DFT results

ordered Ga0.8Al0.2As(010) surface [Cm, #8], 6.1 Å film by PBE → theoretical Eg 0.36 eV [experiment: Ga0.8Al0.2As (alloy, F-43m): band gap = 1.76 eV (film, low temperature, -400 mV bias, photocurrent onset)]
InSb-I, neutral antimony interstitial, 32-atom cell by LDA → greatest distance moved by any host atom 2.233 angstrom
Ir2O8RuW [Cmmm, #65], neutral oxygen vacancy defect (next to 2 Ir and 1 Ru), 24-atom cell by r2SCAN → density of states within about 0.4 eV of the Fermi energy 0.376 states/eV per atom
BaO9SnSr2Zr2 [Cmmm, #65] by r2SCAN → E_form -3.20 eV atom⁻¹
BiMn(10-10) surface [P63/mmc, #194], 3.7 Å film by PBE → E_surf 0.57 J m-2
Sc2O3 [R-3c], (0001) surface, 4.8 Å film by PBE → theoretical Eg 2.41 eV [experiment: bulk Sc2O3 (Ia-3): band gap = 6.0 eV (approximate)]
periclase (MgO), (001) face, 10.4 Å film by HSE06@PBE → theoretical Eg 5.24 eV [experiment: bulk MgO (Fm-3m): band gap = 7.77 eV]
Ba2BiTaO6 [C2/m] by HSE06@PBE → theoretical Eg 3.69 eV [experiment: Ba2BiTaO6 (R-3): band gap = 3.2 eV (film, 40 nm, optical absorption)]
N2NbZr(11-20) surface [P-6m2, #187], 9.1 Å film by PBEsol → mean nearest-neighbor separation 2.133 angstrom, distance between the top and bottom atomic planes of the slab 7.649 angstrom, minimum distance between any two atoms 2.018 angstrom
Mg2O3Zn [C2/m, #12], gold substituting for magnesium (site 1 of 2), 1 in 12 by mBJ → net spin magnetization integrated over the cell 1 μB, highest spin moment of any atom 0.512 μB
NbO4Ti(100) surface [I-4m2, #119], 7.9 Å film by r2SCAN → E_vac − EF 3.81 eV
AuCuHf2Zr2(100) surface [C2/m, #12], 16.9 Å film by PBEsol → density of states within about 0.2 eV of the Fermi energy 1.125 states/eV per atom